First-principles data

LiGaGe [F-43m] by PET-OMat-S (machine-learned potential) → volume per atom 18.1 Å3/atom [lab value: LiGaGe (P63mc): volume = 17.07 Å³/atom (diffraction)]
ordered PdSe$_{0.25}$S$_{1.75}$ [R3] by PET-OMAD-S (machine-learned potential) → volume per atom 17.1 Å3/atom
PdNiSi2 [Pmn21] by PBE → volume per atom 13.8 Å3/atom
Ru$_3$Re [P6$_3$/mmc] by PBEsol → volume per atom 13.6 Å3/atom
TiHfPb$_2$O$_6$ [P4/mmm] by PBE → volume per atom 13.4 Å3/atom
SnPbCs$_2$Cl$_6$ [P4/mmm] by PBE → volume per atom 36.7 Å3/atom
beta-Sn3N4 [P63/m] by r2SCAN → volume per atom 16.7 Å3/atom
BaCeO2F2 [R3m] by SevenNet-l3i5 (machine-learned potential) → volume per atom 17.0 Å3/atom